gallium(III) antimonide (GaSb) (P63mc, #186), on the lattice of InSb
functional: LDA
calculated electronic band gap: 0.00 eV
observed: unstrained GaSb (zincblende, F-43m): band gap 0.81 eV (4 K)

Ta3Tl (P4/mmm), at 4.5 GPa
functional: r²SCAN
ΔV/V: -2.505 %

hafnium triselenide (HfSe3) (P21/m, #11), -1.5% biaxial strain in the (001) plane, other dimensions held
functional: HISS
calculated Eg^dir: 1.396 eV

Li2AgPS4 (I-42m, #121)
functional: PBEsol
calculated electronic band gap: 1.97 eV

epsilon-molybdic anhydride, -1.5% uniaxial strain along [001]
functional: rVV10
calculated Eg^dir: 2.726 eV
observed: MoO3 (orthorhombic alpha-MoO3, Pnma): smallest direct gap 3.2 eV (nanostructure, diffuse reflectance spectroscopy)

ordered Cd0.8Hg0.2Te (I-4, #82)
functional: Stillinger-Weber (force field)
softest optical mode frequency at q = 0 (negative if unstable): 63.84 1/cm

CsCuC2 (P42/mmc, #131), +1.5% uniaxial strain along [110], other dimensions held
functional: PBEsol
remark: without LO-TO splitting
highest Γ-point phonon frequency: 1928 1/cm
observed: unstrained CsCuC2 (P42/mmc): highest zone-centre phonon 1945 cm⁻¹ (powder, Raman)

BeCdO2 (P-4m2, #115)
functional: M06-SX
average volume per atom: 10.7 Å³ per atom

Pd5SbGe (P4/mmm)
functional: PBEsol
remark: without LO-TO splitting
highest Γ-point phonon frequency: 245 1/cm

ordered SrPdSb0.5As0.5 (C2/m, #12)
functional: r2SCAN+rVV10
E_mix (ref. SrPdSb and SrPdAs, both P63/mmc): 6.801 meV atom⁻¹

MgNbNi2 (P4/mmm, #123)
functional: HSE06
stiffness matrix element C44: 89.93 GPa
VRH Poisson's ratio: 0.307
speed of sound (longitudinal, polycrystalline): 5.505 km/s
transverse elastic wave velocity in the polycrystal: 2.902 km/s
θD from the mean sound velocity: 403.5 K

CdZn2STe2 (Imm2, #44)
functional: HSE06
calculated electronic band gap: 1.61 eV